First-principles data

HfTi4S3Se7 (P3m1) | DFT-PBEsol | mean density of states in a window of roughly ±0.4 eV centred on E<sub>F</sub> 0.264 states/eV per atom
Na<sub>2</sub>S<sub>3</sub> (Cmc2<sub>1</sub>) | DFT-PBEsol | calculated density 2.296 g/cm^3 | average nearest-neighbour interatomic distance 2.417 Å | length of lattice vector a 6.824 Å | b-axis lattice constant 9.022 Å | lattice constant c 6.679 Å | average distance from the S site to its first coordination shell 2.110 Å
WSSe (P-3m1), +1% uniaxial strain along [11-20] | GFN1-xTB (tight binding) | calculated minimum direct energy gap 1.993 eV [observed: WSSe (alloy, P63/mmc): optical gap = 1.77 eV (1 layer, micro-photoluminescence peak)]
HfGeSiO<sub>6</sub> (P2) | DFT-PBEsol (remark: doubtful) | hole effective mass (harmonic mean over directions) 2.503 m0
MgAg<sub>2</sub> (Cmcm) | DFT-PBEsol | lowest optical-branch frequency at the BZ center (negative for an imaginary mode) 64.02 1/cm
ordered CdSe<sub>0.75</sub>S<sub>0.25</sub> (Pm-3m) | DFT (LDA) (remark: doubtful) | mean density of states in a window of roughly ±0.2 eV centred on E<sub>F</sub> 0.197 states/eV per atom
rock-salt BaSe (Fm-3m), at 1.5 GPa | GW (G0W0 from LDA) | calculated VBM–CBM gap 2.94 eV [observed: BaSe (Fm-3m) at ambient pressure: band gap = 3.6 eV]
ZrSi3O8 (Pm) | DFT-PBE | atomic volume 14.3 Å³ per atom
ordered Sn<sub>0.5</sub>Ge<sub>0.5</sub> (I-4m2), +0.5% biaxial strain in the (110) plane | LDA (VWN) | mean density of states in a window of roughly ±0.2 eV centred on E<sub>F</sub> 0.465 states/eV per atom | avg. Fermi velocity v<sub>F</sub> 11.97 10⁵ m/s
ordered GaSe<sub>0.5</sub>S<sub>0.5</sub>, 2D sheet | DFT-r2SCAN | lowest optical-branch frequency at the BZ center (negative for an imaginary mode) 64.33 1/cm
LiAsF<sub>6</sub> (R-3), +3.38% shear strain between [11-20] and [1-100] | DFT-PBEsol | average nearest-neighbour interatomic distance 1.801 Å | shortest center-to-vertex distance in the F coordination polyhedron 1.769 Å | distance from F to its farthest first-shell neighbor 1.771 Å
B2 KI | MACE-MPA-0 (machine-learned potential) (remark: without LO-TO splitting) | maximum zone-center phonon frequency (no LO-TO splitting) 70 1/cm [observed: KI (Fm-3m): highest zone-centre phonon = 101 cm⁻¹ (film, far-infrared transmission)]
Cs4CdMn3F12 (R-3m) | PBE+U | calculated gap between occupied and unoccupied bands at the sampled k-points (may overestimate the band gap, reported as 0 below 0.1 eV) 2.99 eV
beta-Sn (I41/amd), +1% biaxial strain in the (001) plane | PW91 | atomic volume 29.3 Å³ per atom [observed: unstrained Sn (I41/amd): volume = 27.06 Å³/atom (298 K, diffraction)]
Ta6AuPd (Pm-3) | SevenNet-l3i5 (machine-learned potential) | bulk modulus B 204 GPa
WVSi<sub>4</sub> (Cmmm) | DFT-PBE | calculated density 7.222 g/cm^3 | average nearest-neighbour interatomic distance 2.585 Å | length of lattice vector a 4.514 Å | b-axis lattice constant 7.841 Å | lattice constant c 4.510 Å | average of the 10 shortest interatomic distances from the V site 2.603 Å
SrCdF4 (P4/mmm) | DFT-PBEsol | atomic volume 14.4 Å³ per atom
SrAl<sub>2</sub>ZrO<sub>6</sub> (P4/mmm) | DFT-PBEsol | enthalpy of formation -3.07 eV/atom
ordered Sc<sub>0.5</sub>Ga<sub>0.25</sub>Al<sub>0.25</sub>N (C2/m) | DFT (LDA) | calculated minimum direct energy gap 1.557 eV
Li<sub>2</sub>VTe<sub>2</sub> (P-4m2) | DFT-PBE | atomic volume 26.8 Å³ per atom
InGa<sub>2</sub>Bi<sub>3</sub> (P3m1), +0.75% biaxial strain in the (10-10) plane | DFT-PBE | calculated VBM–CBM gap 0.00 eV
ordered BaZr<sub>0.5</sub>Ti<sub>0.5</sub>O<sub>3</sub> (P4/mmm), +2% uniaxial strain along [001] | DFT-PBEsol | strain energy per atom 4.392 meV atom⁻¹ | σ<sub>uniaxial</sub> (tensile > 0) 5.093 GPa
rhombohedral InSe | RPBE+D3 | atomic volume 30.2 Å³ per atom
Mg<sub>2</sub>TiGeO<sub>6</sub> (R3), -1% uniaxial strain along [0001] | MACE-MPA-0+D3(BJ) (machine-learned potential) | atomic volume 10.1 Å³ per atom
WSnS<sub>4</sub> (P-3m1) | r2SCAN+D3(BJ) | enthalpy of formation -0.53 eV/atom
Li<sub>2</sub>TaSbO<sub>6</sub> (R3), +4.5% shear strain between [0001] and [11-20] | MACE-MPA-0 (machine-learned potential) | strain energy per atom 7.501 meV atom⁻¹ | shearing stress (τ) 4.928 GPa
AlSe, 2D sheet, on the lattice of GaSe | r2SCAN+SOC | hole effective mass (harmonic mean over directions) 2.829 m0
TiSi<sub>2</sub>O<sub>6</sub> (C2), -3% biaxial strain in the (001) plane | DFT-HSE06 | calculated VBM–CBM gap 6.07 eV
Co<sub>3</sub>Ni<sub>2</sub>Si<sub>10</sub> (Immm) | DFT-PBE | distance from Ni to its farthest first-shell neighbor 2.378 Å
Ag<sub>5</sub>Pd<sub>3</sub> (I4/mmm) | vdW-DF-C09 | mean density of states in a window of roughly ±0.2 eV centred on E<sub>F</sub> 0.345 states/eV per atom
ordered Sn<sub>0.2</sub>Si<sub>0.8</sub>C (R3m) | PET-MAD-S 1.6 (machine-learned potential) (remark: without LO-TO splitting) | maximum zone-center phonon frequency (no LO-TO splitting) 932 1/cm
HfSnPt<sub>2</sub>S<sub>8</sub> (C2/m) | DFT-PBE | effective mass of electrons 0.39 m0